Calculated properties

With PBE+D3(BJ), we obtain for ScSe [P-3m1] (+2% biaxial strain in the (0001) plane) a cell volume per atom of 22.2 Å^3/atom. As measured, unstrained ScSe (Fm-3m) has a volume of 20.09 Å³/atom (diffraction).
With PBEsol, we obtain for TaWC [P3m1] a lowest zone-centre optic mode frequency (negative when imaginary) of 139.6 1/cm.
With PET-MAD-S 1.6 (machine-learned potential), we obtain for CuAu-ordered In0.5Ga0.5Sb a cell volume per atom of 31.9 Å^3/atom.
With PBEsol, we obtain for Si7C [C2/m, no. 12] (+1.5% biaxial strain in the (001) plane) a cell volume per atom of 17.5 Å^3/atom.
Calculations on AsP2 [C2/m, no. 12] with PBE+D3(BJ) yield a crystallographic density Dx of 4.781 g cm⁻³, a mean nearest-neighbour distance of 2.474 Å, a length of lattice vector a of 6.157 Å, a unit-cell edge length b of 3.535 Å, a unit-cell parameter c of 4.368 Å and a lattice parameter β (conventional cell) of 90.33 °.
Calculations on cubic perovskite ZnRbF3 [Pm-3m, no. 221] (+1.5% biaxial strain in the (111) plane) with r2SCAN+D3(BJ) yield an effective mass of electrons of 0.44 m0.
Calculations on TiCsCl3 [P63/mmc, no. 194] (-1% biaxial strain in the (0001) plane) with vdW-DF-cx (remark: doubtful: the k-mesh, or the interpolation on it, may be too coarse) yield a net magnetization of 0.23 Bohr magnetons per atom.
With r2SCAN+rVV10, we obtain for ScInN2 [R-3m] a ΔHf of -1.13 eV per atom.
With LDA, we obtain for ZnMgSi2N4 [P21, no. 4] (-4.5% uniaxial strain along [001], other dimensions held) a calculated Eg of 4.01 eV.
With LDA, we obtain for Cu2IrGa [Fm-3m] (at 10 GPa) a cell volume per atom of 12.0 Å^3/atom.
Calculations on MoSSe [P-6m2] (-1% uniaxial strain along [11-20]) with MACE-MPA-0+D3(BJ) (machine-learned potential) yield an E_strain of 1.348 meV atom⁻¹ and a σ (uniaxial, tension positive) of -2.308 GPa.
Calculations on BaSnO2 [Cmc21] with LDA (remark: doubtful) yield an effective mass of electrons of 0.53 m0.
Calculations on L12-ordered CuAu3 (+0.5% biaxial strain in the (001) plane) with EAM (force field) yield a cell volume per atom of 15.7 Å^3/atom. In the lab, unstrained CuAu3 (Pm-3m) shows a volume of 15.76 Å³/atom (diffraction).
With GW (G0W0 from PBE), we obtain for SnSSe [P-3m1] a calculated Eg (direct) of 1.663 eV.
With PW91, we obtain for h-ScN [P63/mmc] a cell volume per atom of 13.6 Å^3/atom. In the lab, ScN (Fm-3m) shows a volume of 10.94 Å³/atom (diffraction).
Calculations on Hf3TiO8 [P4/mmm] with HSEsol yield a calculated Eg (direct) of 2.897 eV.
Calculations on GaB2P3 [P3m1, no. 156] with LDA (remark: doubtful: it includes the strain energy of another functional's geometry) yield a ΔHf of -0.20 eV per atom.
Calculations on Al3P2As [P3m1, no. 156] with PBE yield an effective mass of electrons of 0.33 m0.
Calculations on RuCoIrPtSi8 [Pmm2] (+2.4% biaxial strain in the (001) plane) with PBE yield a cell volume per atom of 15.2 Å^3/atom.
Calculations on Pb2Si4C3Ge3 [P3m1] with rev-vdW-DF2 yield a length of lattice vector a of 3.415 Å, a unit-cell parameter c of 21.59 Å, a crystallographic density Dx of 5.943 g cm⁻³ and a mean nearest-neighbour distance of 2.156 Å.
With rev-vdW-DF2, we obtain for h-BN (-1.6% uniaxial strain along [1-100]) a length of lattice vector a of 2.482 Å, a unit-cell parameter c of 6.541 Å, a crystallographic density Dx of 2.338 g cm⁻³, a mean nearest-neighbour distance of 1.432 Å, a minimum first-shell coordination distance d_min of B of 1.432 Å and a longest B–X distance (X = first-shell neighbor) of 1.444 Å. Measurements on unstrained BN (hexagonal (h-BN), P63/mmc) find a = 2.5, c = 6.6 Å. Measurements on unstrained BN (hexagonal, P63/mmc) find a density of 2.29 g/cm³ (specific gravity, displacement).
Calculations on a freestanding sheet of GeS with PET-OMAD-S (machine-learned potential) yield a lowest zone-centre optic mode frequency (negative when imaginary) of 23.24 1/cm.
Calculations on Ti2CuMnY4O12 [P-1, no. 2] (-4.5% biaxial strain in the (001) plane, other dimensions held) with PBE yield a net magnetization of 0.20 Bohr magnetons per atom.
With LAK, we obtain for Ag2Mg [C2/m, no. 12] a mean density of states in a window of roughly ±0.2 eV centred on EF of 0.249 states/eV per atom.